DFT results

Calculations on CrB-type YSi with HSE06 yield an a of 4.277 angstrom, a lattice parameter b of 10.545 angstrom and a lattice parameter c of 3.818 angstrom. In the lab, it shows a = 4.25 Å (on the paper's own axes).
Calculations on L12 Pt3Y (Pm-3m) with r2SCANh yield an a of 4.087 angstrom. Measurements on it find a = 4.069 Å (diffraction).
Calculations on B2 AlRh (Pm-3m) with revPBE+D3 yield an a of 2.951 angstrom. Experiment gives AlRh (Pm-3m) a = 2.99 Å (CsCl type).
Calculations on ZrAu2 (I4/mmm) with MS2 yield an a of 3.545 angstrom and a lattice parameter c of 8.751 angstrom. When ZrAu2 (I4/mmm) is measured, a = 3.544, c = 8.732 Å (MoSi2 type).
With vdW-DF2, we obtain for C49 ZrSi2 an a of 3.775 angstrom, a lattice parameter b of 15.393 angstrom and a lattice parameter c of 3.733 angstrom. Experiment gives it a = 3.697, b = 14.74, c = 3.666 Å (powder, Debye-Scherrer X-ray diffraction, on the paper's own axes).
With HSEsol, we obtain for NaVSi2O6 (C2/c) an a of 9.592 angstrom, a lattice parameter b of 8.647 angstrom, a lattice parameter c of 5.269 angstrom and a crystallographic angle β of 106.75 °. In the lab, NaVSi2O6 (C2/c) shows a = 9.634, b = 8.741, c = 5.296 Å (on the paper's own axes).
Calculations on PtAs2 (Pa-3) with PBEsol yield an a of 5.980 angstrom. In the lab, it shows a = 5.94 Å (sperrylite, pyrite type, X-ray diffraction).
Calculations on tetragonal SrC2 (I4/mmm) with PBE+D3 yield an a of 4.077 angstrom and a lattice parameter c of 6.766 angstrom. In experiments on SrC2 (I4/mmm), a = 4.121, c = 6.755 Å (tetragonal, CaC2 type).
Calculations on ZnSeO3 (Pbca) with HSE06 yield an a of 6.273 angstrom, a lattice parameter b of 11.932 angstrom and a lattice parameter c of 7.443 angstrom. Experiment gives ZnSeO3 (Pbca) a = 6.225, b = 11.976, c = 7.188 Å (diffraction, on the paper's own axes).
With AM05, we obtain for LaNi12B6 (Cmc21) an a of 9.500 angstrom, a lattice parameter b of 7.320 angstrom and a lattice parameter c of 10.952 angstrom. In the lab, LaNi12B6 (Cmc21) shows a = 9.598, b = 7.414, c = 11.075 Å (diffraction, on the paper's own axes).
With PBE, we obtain for Ca2N (R-3m) an a of 3.604 angstrom and a lattice parameter c of 19.256 angstrom. In experiments on it, a = 3.624, c = 19.1 Å (powder diffraction).
Calculations on alpha-KNO3 (Pnma) with r2SCAN0 yield an a of 6.268 angstrom, a lattice parameter b of 5.392 angstrom and a lattice parameter c of 9.145 angstrom. In experiments on it, a = 6.431 Å (on the paper's own axes).
Calculations on OsSb2 (Pnnm) with HSE06 yield an a of 5.936 angstrom, a lattice parameter b of 6.691 angstrom and a lattice parameter c of 3.210 angstrom. In the lab, it shows a = 5.941, b = 6.687, c = 3.211 Å (diffraction, on the paper's own axes).
Calculations on AuNb3 (Pm-3n) with PBE+D3 yield an a of 5.174 angstrom. When it is measured, a = 5.2 Å (A15).
Calculations on CdCl2-type NiCl2 with PBE+D3 (remark: D3 may have made this false) yield an a of 3.453 angstrom and a lattice parameter c of 17.057 angstrom. Experiment gives it a = 3.465, c = 17.304 Å (single crystal, single-crystal X-ray diffraction).
Calculations on alpha-CsCl (Pm-3m) with RPBE yield an a of 4.385 angstrom. In experiments on it, a = 4.12 Å.
Calculations on InKS2 (C2/c) with r2SCAN yield an a of 11.081 angstrom, a lattice parameter b of 11.079 angstrom, a lattice parameter c of 15.093 angstrom and a crystallographic angle β of 101.12 °.
With r2SCANh, we obtain for CsCl-type ZnTm an a of 3.496 angstrom. When it is measured, a = 3.516 Å (CsCl type, 298 K).
Calculations on CsGeI3 (R3m) with PBE yield an a of 8.519 angstrom and a lattice parameter c of 10.956 angstrom. In experiments on it, a = 8.358, c = 10.61 Å (293 K, diffraction).
Calculations on honeycomb IrNa2O3 with revPBE yield an a of 5.578 angstrom, a lattice parameter b of 9.649 angstrom, a lattice parameter c of 5.720 angstrom and a crystallographic angle β of 109.47 °. As measured, it has a = 5.43, b = 9.4, c = 5.61 Å (single crystal, single-crystal XRD, on the paper's own axes).
Calculations on chalcopyrite SnCdP2 with RPBE yield an a of 6.045 angstrom and a lattice parameter c of 11.828 angstrom. When it is measured, a = 5.9, c = 11.52 Å.
Calculations on Heusler Ni2TiGa (Fm-3m) with B3LYP yield an a of 5.904 angstrom. As measured, Ni2TiGa (Fm-3m) has a = 5.88 Å (diffraction).
Calculations on La5Si3 (I4/mcm) with r2SCAN+D4 yield an a of 8.015 angstrom and a lattice parameter c of 13.951 angstrom. In experiments on it, a = 7.95, c = 14.04 Å (Cr5B3 type).
With vdW-DF-cx, we obtain for Al2FeO4 spinel an a of 8.152 angstrom. When it is measured, a = 8.135 Å (hercynite (spinel)).
With r2SCAN+D4, we obtain for Pb2RbCl5 (P21/c) an a of 8.992 angstrom, a lattice parameter b of 7.995 angstrom, a lattice parameter c of 12.541 angstrom and a crystallographic angle β of 90.14 °.
Calculations on Ba-I with HSE06+D3 yield an a of 4.949 angstrom. Experimentally, it has a = 5.025 Å (cI2).
With BLYP, we obtain for hcp Er an a of 3.616 angstrom and a lattice parameter c of 5.598 angstrom. Experiment gives Er (P63/mmc) a = 3.559, c = 5.595 Å (hexagonal close-packed).
With PBE, we obtain for phenacite-type Zn2GeO4 an a of 14.458 angstrom and a lattice parameter c of 9.650 angstrom. As measured, it has a = 14.233, c = 9.526 Å (undoped, XRD Rietveld refinement).
Calculations on CaSnSiO5 (C2/c) with SCAN yield an a of 6.677 angstrom, a lattice parameter b of 8.887 angstrom, a lattice parameter c of 7.159 angstrom and a crystallographic angle β of 113.49 °. Measurements on it find a = 6.668 Å (X-ray diffraction, on the paper's own axes).
With MS2, we obtain for kagome Bi5Ti3Cs an a of 5.757 angstrom and a lattice parameter c of 9.623 angstrom.
With r2SCAN+rVV10, we obtain for cubic SnCsCl3 (Pm-3m) an a of 5.521 angstrom. Experimentally, it has a = 5.589 Å (powder XRD).
Calculations on TiOCl (Pmmn) with LDA yield an a of 3.175 angstrom, a lattice parameter b of 3.941 angstrom and a lattice parameter c of 7.272 angstrom. Measurements on TiOCl (Pmmn) find a = 3.365 Å (short in-plane axis, on the paper's own axes).